Yb2PdGe6 (Cmce): theory against experiment

### Volume
| source | value | notes |
|---|---|---|
| lab | 19.70 Å³/atom | 293 K, diffraction |
| r2SCAN | 19.99 Å³/atom | calculated |